Calculated properties

crystal	space group	system	functional	remark	result	experiment
NiCN2	P-6m2	at 4 GPa	B3LYP	-	largest spin moment on one atom 1.495 μB	-
ZrTaNb4N6	P-6m2	-	r²SCAN	-	density of states within about 0.4 eV of the Fermi level 0.243 states/eV per atom	-
cubic Sr2ScAlO6	Fm-3m	-	LDA	-	volume 11.7 Å³ per atom	-
cubic Cs2O	Fm-3m	-	LDA	-	calculated smallest direct gap 1.804 eV	Cs2O (R-3m): smallest direct gap 2.2 eV (powder, 4.2 K, optical absorption)
tetragonal Li7O2I3	I4/mmm	-	PET-OMat-S (machine-learned potential)	-	bulk modulus 19 GPa	-
TiBiTe2	P-6m2	-	LDA	-	net moment 0.00 μB per atom	-
tetragonal FePt2Rh	I-4m2	P = 4 GPa	r²SCAN	-	net moment 1.14 μB per atom	-
NbTe2	R3m	-	HSE	-	calculated band gap 0.00 eV	NbTe2 (C2/m): band gap 0 eV (a metal, no gap)
tetragonal Ti2PdPtZn2In2	P-4m2	-	AM05	-	density of states within about 0.2 eV of the Fermi level 0.527 states/eV per atom	-
tetragonal K2CdSiSe4	I-42m	-	GGA-PBEsol	-	hole mass (harmonic mean over directions) 1.216 m_e	-
C2H6Zn	P21/c	-	HSE06+BSE	-	binding energy of the lowest direct exciton 1.455 eV; energy of the lowest bright exciton 4.653 eV; refractive index at 589 nm with excitons 1.859	-
cubic Ba2AlBiO6	Fm-3m	-	SevenNet-0 (machine-learned potential)	without LO-TO splitting	top optical phonon 565 cm⁻¹	-